At the DFT-r2SCAN level, B2 FeCo (Pm-3m) shows a magnetic moment of 2.42 Bohr magnetons per atom. When FeCo (Pm-3m) is measured, the saturation moment per atom is 2.4 μB (nearly complete atomic order). At the WC level, orthorhombic RuCoNbTi (Imma) shows a magnetic moment of 0.38 Bohr magnetons per atom. According to DFT-PBEsol, the (11-20) face of CoPtO2 delafossite (7.0-Å-thick slab) has a magnetic moment of 0.18 Bohr magnetons per atom. According to DFT-PBEsol, the (0001) face of alpha-Co (P63/mmc) (13.9-Å-thick slab) has a magnetic moment of 1.61 Bohr magnetons per atom. At the DFT-PBEsol level, the (001) face of tetragonal Ga3Fe (P42/mnm) (9.7-Å-thick slab) shows a magnetic moment of 0.19 Bohr magnetons per atom. At the DFT-r2SCAN level, a (100) film of CoCu4 (about 7 Å thick ({211} on the underlying cubic axes)) shows a magnetic moment of 0.38 Bohr magnetons per atom. According to DFT-r2SCAN, Cu2Sb-type Mn2As has a magnetic moment of 1.97 Bohr magnetons per atom. According to DFT-PBEsol, the (100) face of tetragonal SmOCl (P4/nmm) (3.9-Å-thick slab) has a magnetic moment of 1.67 Bohr magnetons per atom. According to DFT-r2SCAN, the (11-20) face of rhombohedral CrCuSe2 (R3m) (3.6-Å-thick slab) has a magnetic moment of 0.75 Bohr magnetons per atom. At the DFT-PBE level, L10 FeNi shows a magnetic moment of 1.58 Bohr magnetons per atom. In the lab, Fe0.5Ni0.5 (alloy, Fm-3m) shows a saturation moment per atom of 1.65 μB (magnetisation). According to BLYP, the (100) face of tetragonal TiYSi (P4/nmm) (8.1-Å-thick slab) (remark: doubtful) has a magnetic moment of 0.19 Bohr magnetons per atom. According to DFT-PBE, the (11-20) surface of Co3Ge2 (P-6m2) (3.9 Å film) has a magnetic moment of 0.60 Bohr magnetons per atom. At the DFT-PBE level, NbCrP (Pnma) shows a magnetic moment of 0.47 Bohr magnetons per atom. At the DFT-PBE level, a (11-20) film of CrNiTe2 (about 8 Å thick) shows a magnetic moment of 0.68 Bohr magnetons per atom. According to DFT-PBE, TiVO4 (P-421m) has a magnetic moment of 0.17 Bohr magnetons per atom. At the r2SCAN+D3(BJ) level, a sheet of NiGa2S4 (P-3m1) (1 layer) (remark: not the ground state) shows a magnetic moment of 0.29 Bohr magnetons per atom. According to PW91, cubic PdFeMnSi (F-43m) has a magnetic moment of 1.22 Bohr magnetons per atom. At the WC level, the (010) face of orthorhombic MnMo (Cmmm) (12.7-Å-thick slab) (remark: doubtful) shows a magnetic moment of 0.71 Bohr magnetons per atom. According to WC, a film, in (001) orientation, of MgO (thickness ≈ 10 Å, Ni substituted for the outermost Mg) has a magnetic moment of 0.35 Bohr magnetons per atom. At the DFT-PBEsol level, tetragonal Mn2Sb (P4/nmm) (remark: not the ground state) shows a magnetic moment of 1.73 Bohr magnetons per atom. Experiment gives it a net moment of 0.58 μB/atom (roughly, on a bulk sample). At the DFT-PBEsol level, the (100) face of tetragonal Ni2FeMn (I-4m2) (5.3-Å-thick slab) shows a magnetic moment of 1.99 Bohr magnetons per atom. At the DFT-PBEsol level, the (0001) surface of Mn3Sn (P63/mmc) (8.5 Å film) shows a magnetic moment of 1.66 Bohr magnetons per atom. According to WC, the (001) face of α-Fe (9.8-Å-thick slab) has a magnetic moment of 2.40 Bohr magnetons per atom. According to PW91, monoclinic WMnO4 (P2/c) has a magnetic moment of 0.83 Bohr magnetons per atom. According to DFT (LDA), the (11-20) face of trigonal MnSiSb2 (P3m1) (4.0-Å-thick slab) has a magnetic moment of 0.84 Bohr magnetons per atom. At the LDA+U level, a sheet of CrBr3 (R-3) (2 layers) shows a magnetic moment of 0.75 Bohr magnetons per atom. At the DFT-PBEsol level, the (11-20) face of hexagonal AlCrNbC (P-6m2) (6.0-Å-thick slab) shows a magnetic moment of 0.27 Bohr magnetons per atom. At the DFT (LDA) level, the (10-10) face of rhombohedral PtNi (R-3m) (4.6-Å-thick slab) shows a magnetic moment of 0.49 Bohr magnetons per atom. According to DFT-PBEsol, the (110) face of inverse Heusler AlCoMn2 (F-43m) (4.0-Å-thick slab) has a magnetic moment of 2.12 Bohr magnetons per atom. At the DFT-PBEsol level, the (001) face of orthorhombic Fe2MoB4 (Immm) (18.8-Å-thick slab) shows a magnetic moment of 0.28 Bohr magnetons per atom. At the DFT-PBEsol level, a film, in (110) orientation, of TiO2 (thickness ≈ 8 Å, Se substituted for the outermost O) shows a magnetic moment of 0.10 Bohr magnetons per atom. At the PBE+D3(BJ) level, a 2D sheet of orthorhombic ordered MnSe0.75Te0.25 (Amm2) (2-layer) shows a magnetic moment of 0.71 Bohr magnetons per atom.